[DFT (PBEsol)] Cd4MnS5 (Cm), neutral S vacancy (site 1 of 5), 30-atom cell: total spin moment per cell = 15 Bohr magnetons, maximum spin magnetic moment on a single atom = 4.200 Bohr magnetons
[r2SCAN+rVV10] titanium tin selenide (TiSn2Se6) (No. 12), free-standing 2D crystal, 1L: workfunction = 5.81 eV
[PET-OMat-S (machine-learned potential)] gallium aluminum arsenide (Ga2AlAs3) (No. 156), substitutional Te on the As site (Te_As) (next to 4 Ga), on 1 of 12 sublattice sites: substitutional energy = 0.47 eV
[PET-MAD-S 1.6 (machine-learned potential)] ordered Hf0.5Ti0.5Si2 (No. 22) (remark: without LO-TO splitting): highest optical phonon frequency at Γ = 382 cm-1
[rev-vdW-DF2] manganese nickel titanium oxide (MnNiTi2O6) (No. 146) (remark: doubtful): computed largest spacing between adjacent energy levels near the Fermi level = 0.399 eV
[DFT (PBE)] Fe-Co-Pd compound FeCoPd (No. 107), (100) face, 4.2 Å slab: workfunction = 4.33 eV
[DFT (PBEsol)] TiSSe (No. 186), free-standing 2D crystal, 1L: E_vac − E_VBM = 6.17 eV
[DFT (PBE)] tantalum monocarbide (TaC) (No. 139): electronic density of states near the Fermi level (within about 0.4 eV) = 0.320 states/eV per atom, ħω_p (directional average) = 8.167 eV, free-carrier plasma energy in the ab plane = 8.176 eV, Drude plasma frequency for light polarized along c = 8.148 eV, directionally averaged resistivity–mean free path product = 7.058 10⁻¹⁶ Ω m², ρλ perpendicular to the c-axis = 7.037 10⁻¹⁶ Ω m² [experiment: TaC (Fm-3m): plasma energy = 7.9 eV (fit to optical phase data)]
[PET-OMAD-S (machine-learned potential)] Si2GeP4 (No. 11): volume per atom = 21.7 Å3/atom
[DFT (PBEsol)] BaSrTiPbO6 (Cm): mean interatomic distance between lead and its 6 nearest neighbouring atoms = 2.158 Å, mean interatomic distance between titanium and its 6 nearest neighbouring atoms = 1.966 Å
[DFT (PBE)] NbSiAs (P4/nmm): electronic density of states near the Fermi level (within about 0.2 eV) = 0.193 states/eV per atom
[DFT (PBEsol)] ordered ZnS0.75Se0.25 (No. 6), substitutional Cl on the S site (Cl_S) (site 3 of 3), Cl doping level: 8.33%: cell parameter a = 6.309 Å, b-axis lattice constant = 3.864 Å, c lattice constant = 6.698 Å, average of the 4 shortest interatomic distances from the doping site = 2.535 Å, ΔV_atom/V_atom = 2.298 %